Computed values

According to HSE, TlMgVBr6 [C2] has a max. abs. magnetic moment per V atom (within atomic spheres) of 1.84 μ_B.
At the HSE level, hexagonal Ba3Fe2TiO9 [P63mc, No. 186] shows a max. abs. magnetic moment per Fe atom (within atomic spheres) of 4.00 μ_B and a max. abs. magnetic moment per O atom (within atomic spheres) of 0.11 μ_B.
According to HSE, monoclinic Sr2LuCrO6 [C2/m, No. 12] has a max. abs. magnetic moment per Cr atom (within atomic spheres) of 0.90 μ_B.
At the HSE level, monoclinic CeAg2SnBr8 [P2/m, No. 10] shows a max. abs. magnetic moment per Ce atom (within atomic spheres) of 0.99 μ_B and a max. abs. magnetic moment per Sn atom (within atomic spheres) of 0.12 μ_B.
According to HSE, orthorhombic MnF2 (manganese difluoride) [Pbcn, No. 60] has a max. abs. magnetic moment per Mn atom (within atomic spheres) of 4.25 μ_B. Experiment gives MnF2 (P42/mnm) an ordered moment of 5.12 μB (for Mn, neutron powder diffraction).
According to HSE, SrLaMnRuO6 [Pc] has a max. abs. magnetic moment per Mn atom (within atomic spheres) of 4.06 μ_B and a max. abs. magnetic moment per Ru atom (within atomic spheres) of 1.52 μ_B.
According to HSE, tetragonal LuWO4 [I41/a, No. 88] has a max. abs. magnetic moment per W atom (within atomic spheres) of 0.38 μ_B.
At the HSE level, rhombohedral Na3Fe(SO4)3 [R-3, No. 148] shows a max. abs. magnetic moment per Fe atom (within atomic spheres) of 4.12 μ_B.
According to HSE, tetragonal CoNb2O6 (cobalt niobate) [P42/mnm, No. 136] has a max. abs. magnetic moment per Co atom (within atomic spheres) of 2.63 μ_B.
At the HSE level, monoclinic ZnMnF4 [C2/c, No. 15] shows a max. abs. magnetic moment per Mn atom (within atomic spheres) of 4.27 μ_B.
According to HSE, rhombohedral Zn3Rh3O8 [R-3m, No. 166] has a max. abs. magnetic moment per Rh atom (within atomic spheres) of 0.19 μ_B.
At the HSE level, orthorhombic Na2CaWF8 [Pmmm, No. 47] shows a max. abs. magnetic moment per W atom (within atomic spheres) of 1.04 μ_B.